[AM05] Cu2CdGeSSe3 (Cm), (010) surface, 16.0 Å film: CBM depth below vacuum = 4.5 eV
[DFT (PBEsol)] Cs₂PdH₂ (Pnnm), (001) slab, 13.6 Å thin film: CBM depth below vacuum = 1.3 eV
[SCAN+rVV10] CdI₂ (cadmium(II) iodide) (R3̄m), 2D form, 4 monolayers: CBM depth below vacuum = 3.9 eV
[mBEEF] chalcopyrite GaAlAs2 (I-42d), (110) surface, 6.0 Å film: CBM depth below vacuum = 5.0 eV
[PBEsol+D3] orthorhombic silicon diarsenide (Pbam), 2D form, 3 monolayers: CBM depth below vacuum = 4.1 eV
[DFT (r2SCAN)] AgP₃O₈ (C2/m), (110) slab, 12.3 Å thin film: CBM depth below vacuum = 3.8 eV
[rVV10] CrSCl (chromium sulfide chloride) (P3m1), 2D form, 2 monolayers (remark: doubtful): CBM depth below vacuum = 5.4 eV
[DFT (r2SCAN)] Na₃H₂I, thin (100)-oriented layer, film thickness ~9 Å, plane indexed on the ordered lattice, Rb replacing the outermost Na atoms: CBM depth below vacuum = 0.5 eV
[hybrid DFT (HSE06)] CsVMo2O8, (10-10) film, about 15 Å thick, with W for the outermost Mo: CBM depth below vacuum = 3.9 eV
[DFT-LDA] BaH₄O₂Br₂ (C2/c), (001) slab, 15.2 Å thin film: CBM depth below vacuum = 2.5 eV
[DFT (PBEsol)] NaRaIrH₆ (F4̄3m), (110) slab, 11.2 Å thin film: CBM depth below vacuum = 1.5 eV
[BLYP] Na₄AgCl₅ (R3̄m), (112̄0) slab, 5.9 Å thin film: CBM depth below vacuum = 1.9 eV
[DFT (PBEsol)] LiZnPO₄ (lithium zinc phosphate) (I4̄), (100) slab, 7.1 Å thin film: CBM depth below vacuum = 3.8 eV
[DFT-LDA] YNbIr₂Sb₂ (Pmn2₁), (010) slab, 9.0 Å thin film: CBM depth below vacuum = 3.3 eV
[DFT (PBEsol)] Ba4SbBiO (I4mm), (100) surface, 5.2 Å film: CBM depth below vacuum = 1.5 eV
[hybrid DFT (HSE06)] BaZnO2 (Pnma), (100) surface, 6.0 Å film: CBM depth below vacuum = 1.4 eV
[WC] ordered CdS₀.₅Te₀.₅ (R3m), (112̄0) slab, 8.7 Å thin film: CBM depth below vacuum = 4.1 eV
[hybrid DFT (HSE06)] NiTa₂O₆ (nickel tantalate) (P4₂/mnm), (001) slab, 9.0 Å thin film: CBM depth below vacuum = 4.3 eV
[DFT (PBEsol)] Tl₂Se₃ (thallium(III) selenide) (C2/c), (010) slab, 9.4 Å thin film: CBM depth below vacuum = 4.1 eV
[hybrid DFT (HSE06)] ordered Sc₀.₅Ga₀.₅N (R3̄m), (101̄0) slab, 3.6 Å thin film: CBM depth below vacuum = 3.0 eV
[DFT-LDA] ordered Ge₀.₂₅Si₀.₇₅ (I4̄2d), (110) slab, 11.6 Å film with H-terminated surfaces: CBM depth below vacuum = 3.8 eV
[hybrid DFT (HSE06)] YTaN₂O (Pmc2₁), (110) slab, 6.3 Å thin film: CBM depth below vacuum = 3.5 eV
[DFT (PBEsol)] ordered Ga₀.₂Al₀.₈P₀.₂As₀.₈ (Cm), (010) slab, 6.0 Å thin film: CBM depth below vacuum = 5.1 eV
[DFT (r2SCAN)] scheelite-type yttrium orthovanadate, (101) slab, 9.1 Å thin film: CBM depth below vacuum = 2.9 eV
[DFT (r2SCAN)] LuCuO₃ (Pnma), (100) slab, 9.1 Å thin film: CBM depth below vacuum = 5.8 eV
[N12] GaAl₂AsSb₂ (Cm), (010) slab, 4.2 Å thin film: CBM depth below vacuum = 3.4 eV
[DFT (PBEsol)] CdHg3Se2Te2 (R3m), (11-20) surface, 4.5 Å film: CBM depth below vacuum = 3.9 eV
[hybrid DFT (HSE06)] Cd₃SSeTe (Cc), (010) slab, 7.5 Å thin film: CBM depth below vacuum = 3.9 eV
[DFT-LDA] In2O3 (Pbcn), (010) surface, 11.1 Å film: CBM depth below vacuum = 6.5 eV [lab value: In2O3 (Ia-3): electron affinity 4.45 eV]
[MVS] B₂CS (I4̄2d), (110) slab, 7.3 Å thin film: CBM depth below vacuum = 4.2 eV
[DFT-LDA] MoTe₂ (molybdenum ditelluride) (P6̄m2), 2D form, 2 monolayers: CBM depth below vacuum = 4.1 eV [lab value: MoTe2 (P63/mmc): electron affinity 4.14 eV (film, 5.6 nm, UPS valence edge combined with the Tauc gap)]
[hybrid DFT (HSE06)] KLiO (Cmce), (001) slab, 9.6 Å thin film: CBM depth below vacuum = 1.6 eV